We ran LDA on cubic PbVO3 (space group Pm-3m) (remark: doubtful: a missing or small moment may come from starting with too little spin, or none) and found that its magnetic moment is 0.00 μB/atom.

We ran LDA on ordered Ge2.5Sn0.5N4 (space group I-4, No. 82) and found that its theoretical density is 6.050 g/cm^3, its average distance from each atom to its closest neighbor is 1.843 Å, its lattice parameter a is 6.859 Å, its c-axis lattice parameter is 6.930 Å and its Sn-site bond length averaged over the 4 nearest neighbours is 1.990 Å.

Measurements on InP (P63mc) find a band gap of 1.42 eV (nanostructure, 300 K, photoluminescence). We ran HSE06 on wurtzite indium monophosphide (space group P63mc, No. 186) and found that its calculated direct band gap is 1.558 eV.

When SnCdO2 (space group P4/nmm, No. 129) is calculated with MACE-MPA-0 (machine-learned potential) (remark: doubtful: it includes the strain energy of another functional's geometry), the formation energy is -1.07 eV/atom.

We ran PBEsol on orthorhombic zinc silicon nitride and found that its CBM effective mass is 0.33 m₀.

When Li5BiO (space group F-43m, No. 216) is calculated with GW (G₀W₀@PBE), the calculated direct band gap is 0.595 eV.

We ran r2SCAN on YScInN3 (space group Imm2, No. 44) (remark: doubtful: it includes the strain energy of another functional's geometry) and found that its formation energy is -1.32 eV/atom.

We ran PBE on NaSrP (space group P-62m, No. 189) (-0.5% equibiaxial strain in (0001)) (remark: without LO-TO splitting) and found that its highest-frequency Γ mode without LO–TO splitting is 238 cm-1.

We ran PET-OMat-S (machine-learned potential) on ordered Ga0.875Al0.125Bi (space group P-4m2, No. 115) and found that its bulk modulus K is 36 GPa.

We ran PBE on Pb3HfZr2O9 (space group P4/mmm, No. 123) and found that its formation energy is -2.49 eV/atom.

We ran LAK on tungsten triselenide (space group P4/ncc, No. 130) and found that its directionally averaged hole effective mass (harmonic mean) is 0.893 m₀.

Experiment gives FeNbO4 (phase not stated) an optical gap of 2.05 eV (indirect, photoelectrolysis quantum efficiency). When ferric niobate (space group Cmmm, No. 65) is calculated with SCAN (remark: not the ground state), the calculated band gap is 0.57 eV.

In experiments on LiNbO3 (R3c), the smallest direct gap is 4.0 eV (single crystal, 298 K, direct transition). We ran LDA on lithium metaniobate (space group C2/m, No. 12) and found that its calculated direct band gap is 3.643 eV.

When IrNi3GeSi3 (space group Pm, No. 6) is calculated with SCAN (remark: doubtful: it includes the strain energy of another functional's geometry), the formation energy is -0.52 eV/atom.

When Ru2IrAg (space group Pmm2, No. 25) (-0.5% equibiaxial strain in (001)) is calculated with PBEsol, the DOS within ~0.4 eV of EF is 1.127 states/eV per atom, the E_strained − E_unstrained is 0.994 meV atom⁻¹ and the mean biaxial stress (tension positive) is -2.276 GPa.

When rutile hafnium(IV) oxide (space group P42/mnm, No. 136) (+3.6% axial strain in the [100] direction) is calculated with PBEsol, the E_strained − E_unstrained is 6.690 meV atom⁻¹ and the stress along the uniaxial loading direction (positive for tension) is 5.090 GPa.

When an isolated sheet of NiPO3 (constrained to the TiPO3 lattice) is calculated with PBEsol, the E_vac − E_CBM is 6.25 eV.

We ran PBE on HfZr2SiO8 (space group I-4, No. 82) (constrained to the HfZr2TiO8 lattice) and found that its average distance from each atom to its closest neighbor is 1.910 Å and its Si-site bond length averaged over the 4 nearest neighbours is 1.688 Å.

We ran PBE on bismuth orthoniobate (space group I-4m2, No. 119) (remark: doubtful) and found that its CBM effective mass is 0.51 m₀.

As measured, RuS2 (Pa-3) has a band gap of 1.22 eV (single crystal, optical absorption). When ruthenium(IV) sulfide (space group Pnnm, No. 58) is calculated with PBE0@PBE, the calculated band gap is 2.15 eV.

We ran r2SCAN on HfV4C3 (space group P63/mmc) and found that its DOS within ~0.4 eV of EF is 0.668 states/eV per atom.

We ran PBEsol on tetragonal strontium zirconium trioxide (-1.2% equibiaxial strain in (001)) and found that its E_strained − E_unstrained is 3.931 meV atom⁻¹ and its mean biaxial stress (tension positive) is -3.607 GPa.

When HfCu (space group P-6m2, No. 187) is calculated with SCAN, the DOS within ~0.2 eV of EF is 0.886 states/eV per atom and the average Fermi velocity is 3.424 10⁵ m/s.

We ran PET-OMat-S (machine-learned potential) on La-123 (LaBCO) (+1.5% equibiaxial strain in (001)) and found that its atomic volume is 14.5 Å³ per atom.

When MgYLuO4 (space group I4mm) is calculated with PBE, the atomic volume is 12.0 Å³ per atom.

We ran r2SCAN on ZnIn5 (space group R32, No. 155) (+0.5% equibiaxial strain in (0001)) and found that its atomic volume is 24.9 Å³ per atom.

We ran PBE on BiNbSe4 (space group Cmmm, No. 65) and found that its N(EF) is 0.249 states/eV per atom.

Measurements on TaN (P-6m2) find a = 2.933, c = 2.864 Å (WC type, formed under pressure). Measurements on TaN (phase not stated) find a density of 13.8 g/cm³ (given as specific gravity). We ran PBEsol on theta-tantalum(III) nitride and found that its lattice parameter a is 2.926 Å, its c-axis lattice parameter is 2.873 Å, its theoretical density is 15.19 g/cm^3 and its average distance from each atom to its closest neighbor is 2.218 Å.

We ran mBJ on NiZrO3 (space group R3c, No. 161) and found that its largest on-site spin moment is 1.761 μ_B.

When TiMoGe2Si2 (space group C2, No. 5) (+1.2% equibiaxial strain in (100)) is calculated with PBE, the DOS within ~0.2 eV of EF is 0.443 states/eV per atom.

We ran WC on Bi2RuScO6 (space group R3, No. 146) and found that its magnetic moment is 0.10 μB/atom.

We ran r2SCAN+rVV10 on ordered Ge0.25Si0.75O2 (space group C2/m, No. 12) (remark: doubtful: it includes the strain energy of another functional's geometry) and found that its formation energy is -2.71 eV/atom.